DFT results

ordered In₀.₂₅Ga₀.₇₅P₀.₅Sb₀.₅ [#9] by TM (remark: doubtful: it includes the strain energy of another functional's geometry) → energy relative to the Cmm2 order 6.841 meV/atom
LiPt2 [Fd-3m] by SevenNet-0 (machine-learned potential) (remark: without LO-TO splitting) → highest zone-center phonon 238 cm-1
AlB2-type TaB2 [P6/mmm] by PBEsol+SOC → density of states within about 0.4 eV of the Fermi level 0.329 states/eV per atom
CuPS₃ [#136], external pressure of 4 GPa by DFT (PBEsol) (remark: doubtful: the result may have an error that comes from the set-up or the analysis) → electron effective mass 0.97 m_e
B₆Co₂₁Mn₂ [#225] by r2SCAN meta-GGA → lattice constant a 10.41 Å, density 8.308 g/cm³, mean distance to the nearest neighbour 2.110 Å, shortest distance from Mn to its first shell of neighbours 2.400 Å, longest distance from Mn to its first shell of neighbours 2.400 Å
Bi2Sb2STe5 [P2/m], +1.5% biaxial strain in the (001) plane by rev-vdW-DF2 → energy relative to the unstrained cell 2.772 meV/atom, mean in-plane stress, positive in tension 0.867 GPa
Co4Pd3Ir [Immm] by r2SCAN meta-GGA → magnetic moment 1.2 μB/atom
BiF₅N₂ [#71], (100)-plane biaxial strain: +3% by evGW0@r2SCAN → computed smallest direct gap 7.470 eV
CoRh₂Se₄ [#12], [001], [010] shear strain component = +5.4% by BEEF-vdW → density of states within about 0.2 eV of the Fermi level 0.665 states/eV per atom, spin polarisation near the Fermi level -17.92 %, largest spin moment on one atom 0.667 μB
MgGdPd4In2 [R-3m] by mBEEF → magnetic moment 0.9 μB/atom
Se₂SnTe₂Zr [#10] by MGGAC → density of states within about 0.2 eV of the Fermi level 0.301 states/eV per atom
Ca₂O₆ScTa [#123] by SevenNet-0 (machine-learned potential) → lowest optical phonon at the zone centre (negative if imaginary) -141.3 cm⁻¹
Bi₂Ge₂Te₅ [#8] by BLYP → computed smallest direct gap 0.418 eV
C₁₂H₈N₂Te₄ [#2], external pressure of 2 GPa by r2SCAN meta-GGA → density of states within about 0.4 eV of the Fermi level 0.081 states/eV per atom
BeCd₆Te₇ [#146] by optPBE-vdW → hole mass (harmonic mean over directions) 0.172 m_e
MnSe₄Si [#12], (100)-plane biaxial strain: -1% by rVV10 → longest distance from Se to its first shell of neighbours 2.500 Å, strain normal to the (100) plane 1.606 %
CoPTe [#198] by DFT (PBEsol) → bulk modulus 142 GPa
HfIrO₆Sr₂ [#12], external pressure of 10 GPa by rSCAN → magnetic moment 0.1 μB/atom
lanthanum scandate [#74] by TPSS (remark: doubtful: it includes the strain energy of another functional's geometry) → formation energy -3.6 eV/atom
AlFeIr₆ [#123], spin spiral, turn angle 120° by DFT (PBEsol) → computed band gap 0.0 eV
gamma-tellurium dioxide [#19] by PET-MAD-S 1.6 (machine-learned potential) → volume 16 Å³/atom [lab value: volume = 15.23 Å³/atom (diffraction)]
SnS2 [R-3m] by SCAN+rVV10 → computed band gap 1.7 eV [lab value: SnS2 (P-3m1): band gap = 2.2 eV (298 K, direct)]
KO₃Ru [#148], (0001)-plane biaxial strain: +1.5% by MACE-MPA-0 (machine-learned potential) → volume 16 Å³/atom
CuIr₂Ti₃ [#164] by BLYP → density of states within about 0.2 eV of the Fermi level 0.906 states/eV per atom
ordered MgCuP₀.₅As₀.₅ [#187] by PET-MAD-S 1.6 (machine-learned potential) → bulk modulus 81 GPa
TiTaRu2Al4 [P4mm] by LAK → density of states within about 0.2 eV of the Fermi level 0.587 states/eV per atom
CdCeCu₂ [#194] by MS1 (remark: doubtful: the average over energy may be far from the value at the Fermi level itself, and can even change the other way) → density of states within about 0.2 eV of the Fermi level 1.281 states/eV per atom
NiSi₃TiV [#38] by MACE-MPA-0 (machine-learned potential) → lowest optical phonon at the zone centre (negative if imaginary) 125.6 cm⁻¹
HfPbS₃ [#148] by r2SCAN meta-GGA → median energy of the optical transitions 4.307 eV
GeC [R3m] by DFT (PBEsol) → volume 12 Å³/atom
B₂BaIr₂ [#139] by HSE06 hybrid DFT → density of states within about 0.2 eV of the Fermi level 0.161 states/eV per atom
C₇H₇ClO₄ [#2], (010)-plane biaxial strain: +4.5% by rVV10 (remark: doubtful) → electron effective mass 6.81 m_e